Simulation summary

Sr6Lu17AgO32 (Pm) | HSE | V/N: 13.8 A^3/atom
intermetallic SrAuIn (No. 62) | GGA-PBE | V/N: 27.1 A^3/atom
Mn2FeCl6 (Pnnm) | HSE | V/N: 22.3 A^3/atom
cesium lithium lanthanum antimonide Cs₂LiLaSb₂ (No. 72) | r²SCAN | V/N: 42.8 A^3/atom
vanadium chloride VCl₃ (No. 59) | r2SCAN+rVV10 | V/N: 23.4 A^3/atom; vs lab value: VCl3 (R-3): volume = 22.62 Å³/atom (diffraction)
BaSrNiWO6 (F-43m) | r2SCAN+U | V/N: 12.8 A^3/atom
intermetallic MgPt (No. 198) | r²SCAN | V/N: 16.0 A^3/atom
SbTeI (No. 115) | r2SCAN+D4 | V/N: 37.3 A^3/atom; vs lab value: SbTeI (C2/m): volume = 34.63 Å³/atom (diffraction)
titanium iridium boride Ti₂IrB₂ (No. 127) | r²SCAN | V/N: 11.1 A^3/atom
TaOF₃ (No. 4) | r2SCAN+rVV10 | V/N: 12.9 A^3/atom
BaClF (No. 194) | r2SCAN0 | V/N: 24.0 A^3/atom; vs lab value: BaClF (P4/nmm): volume = 23.56 Å³/atom (diffraction)
intermetallic NdZn₂Ga₂ (No. 139) | r²SCAN | V/N: 18.8 A^3/atom
BaCoN (Pnma) | r²SCAN | V/N: 20.3 A^3/atom
SrRh6As4 (I4mm) | r²SCAN | V/N: 17.2 A^3/atom; vs lab value: SrRh6As4 (P-6m2): volume = 15.66 Å³/atom (diffraction)
intermetallic Lu₂Ni₃Ga (No. 166) | r²SCAN | V/N: 15.2 A^3/atom
GdB₂C (No. 65) | r²SCAN | V/N: 11.8 A^3/atom
lanthanum silver arsenide LaAgAs₂ (No. 129) | r²SCAN | V/N: 22.7 A^3/atom
magnesium zinc phosphide MgZn₂P₂ (No. 137) | LAK | V/N: 19.8 A^3/atom
nickel iron fluoride NiFeF₆ (No. 148) | r²SCAN | V/N: 11.6 A^3/atom
TiNF (No. 57) | HSE | V/N: 10.4 A^3/atom
Li4SnS4 (C2) | GGA-PBEsol | V/N: 19.9 A^3/atom
intermetallic ZrFe₄Al₈ (No. 139), spin-unpolarized | r²SCAN | V/N: 13.6 A^3/atom
EuB₂O₃F₂ (No. 150) | HSE06+D3 | V/N: 9.6 A^3/atom
barium cerium actinium oxide BaCeAc₃O₇ (No. 160) | r²SCAN | V/N: 18.3 A^3/atom